Simulation summary

AlB2Sb3 (P3m1) by DFT-HSE06 => lowest optical phonon at the zone centre (negative if imaginary) 57.04 cm⁻¹
Ti2TaBi (P4/mmm) by HSE12s => lowest optical phonon at the zone centre (negative if imaginary) 104.4 cm⁻¹
Ba3La (P4/mmm) by WC => lowest optical phonon at the zone centre (negative if imaginary) 54.51 cm⁻¹
gamma-Si3N4 (Fd-3m), +1.5% uniaxial strain along [111] by DFT-PBEsol => lowest optical phonon at the zone centre (negative if imaginary) 303.0 cm⁻¹, mean lattice thermal conductivity at 300 K 105.5 W/(m K), lattice thermal conductivity across the c axis at 300 K 105.1 W/(m K), lattice thermal conductivity along the c axis at 300 K 106.2 W/(m K), mean lattice thermal conductivity at 300 K with a single isotope of each element 108.4 W/(m K) [lab value: unstrained Si3N4 (P63/m): thermal conductivity 69 W/(m K) (in the basal plane, 300 K), thermal conductivity 180 W/(m K) (along c, 300 K); unstrained Si3N4 (phase not stated): thermal conductivity 29 W/(m K) (ceramic)]